Calculated properties

AlB2P3 [P3m1, #156] by WC (remark: doubtful: the gap is so narrow that the bands may be crossed or inverted) => theoretical lowest direct bandgap 1.413 eV
Ga7N4As3 [R3m, #160] by DFT-PBE => crystallographic density Dx 5.529 g/cm^3, mean nearest-neighbour distance 2.085 angstrom, a-axis length 3.559 angstrom, c-axis lattice parameter 63.13 angstrom, average distance from the N site to its 4 nearest neighbors 2.086 angstrom
ordered In0.25Ga0.75Se0.625S0.375 [P3m1, #156], at 0.5 GPa by HSE06@PBE => theoretical lowest direct bandgap 1.467 eV
NaSbSeTe, sheet by RPBE => EA 4.24 eV
barium zinc fluoride (BaZnF4) [Cmc21, #36] by DFT-PBEsol => formation energy from the elements -3.11 eV/atom
Co2NiAl [Pmmm, #47] by DFT-PBEsol => crystallographic density Dx 7.704 g/cm^3, mean nearest-neighbour distance 2.453 angstrom, a-axis length 2.578 angstrom, c-axis lattice parameter 5.074 angstrom, average distance from the Ni site to its 12 nearest neighbors 2.480 angstrom
ordered Si2.5Ge0.5P4 [Pm, #6] by PET-OMat-S (machine-learned potential) => formation energy from the elements 0.02 eV/atom
rhombohedral antimony [R-3m, #166], at 4.5 GPa by DFT-PBEsol => ΔV/V0 -7.860 %
copper(II) gallate (CuGa2O4) [Fd-3m, #227] by DFT-PBE (remark: not the ground state) => crystallographic density Dx 5.888 g/cm^3, mean nearest-neighbour distance 2.004 angstrom, a-axis length 8.445 angstrom, average distance from the Cu site to its 4 nearest neighbors 1.998 angstrom; vs observed: density 6.17 g/cm³ (spinel, X-ray density), a = 8.31 Å (spinel)
D023 hafnium trialuminide by TPSS => mean atomic volume 16.9 Å^3/atom
ordered Cd0.25Zn0.75O [Cm, #8], -1% [100] uniaxial strain by PBE+D3(BJ) => conduction-band effective mass 0.10 m_e
ordered Zn2Sn0.5Si0.5O4 [I-4, #82], (110)-plane biaxial strain: -1% by PET-OMat-S (machine-learned potential) => mean atomic volume 12.8 Å^3/atom
yttrium tantalate (YTaO4) [I-4m2, #119] by DFT-PBEsol => mean atomic volume 14.6 Å^3/atom; vs observed: YTaO4 (P2/c): volume 12.21 Å³/atom (diffraction)
sudburyite (palladium antimonide) [P63/mmc, #194], (10-10)-plane biaxial strain: +4.5% by DFT-PBE => c-axis lattice parameter 5.947 angstrom, crystallographic density Dx 8.697 g/cm^3, mean nearest-neighbour distance 2.779 angstrom, d_min(Sb–first shell) 2.779 angstrom, longest Sb–neighbour distance in the first coordination sphere 2.823 angstrom, lattice strain perpendicular to the (10-10) planes -5.414 %; vs observed: unstrained PdSb (NiAs type, P63/mmc): a = 4.07, c = 5.58 Å; unstrained PdSb (sudburyite, P63/mmc): density 9.41 g/cm³ (calculated from X-ray cell)
vacancy-ordered double perovskite Cs2PdI6 by DFT-r2SCAN => mean atomic volume 42.6 Å^3/atom
In3P2As [Cc, #9], +0.5% [001] uniaxial strain by GFN1-xTB (tight binding) => mean atomic volume 27.1 Å^3/atom
2H-tungsten diselenide, (0001)-plane biaxial strain: +1.5% by PBE0 => theoretical energy band gap 2.13 eV; vs observed: WSe2 (P63/mmc): band gap 1.2 eV (n-type)
SnSc2Te4, two-dimensional crystal by r2SCAN+SOC (remark: doubtful: it includes the strain energy of another functional's geometry) => formation energy from the elements -1.03 eV/atom
CuScW2O8 [P2, #3] by PBE+U => theoretical lowest direct bandgap 1.365 eV
GaAlNP [P3m1, #156] by PET-OMAD-S (machine-learned potential) (remark: without LO-TO splitting) => maximum zone-center phonon frequency (no LO-TO splitting) 531 1/cm
VTiC2 [P-6m2, #187] by MACE-MPA-0 (machine-learned potential) => mean atomic volume 9.5 Å^3/atom
ScTaV2Re2 [Imm2, #44], shear strain of +3.38% between the [001] and [010] directions by MACE-MPA-0 (machine-learned potential) => strain energy per atom 4.018 meV per atom, shear stress component 2.326 GPa
ZrCrNi2B2 [P-62m, #189] by DFT-PBE => a-axis length 8.413 angstrom, c-axis lattice parameter 3.177 angstrom
NaGaSSe, two-dimensional crystal by DFT-PBE => N(E) within ~0.2 eV of EF 1.301 states/eV per atom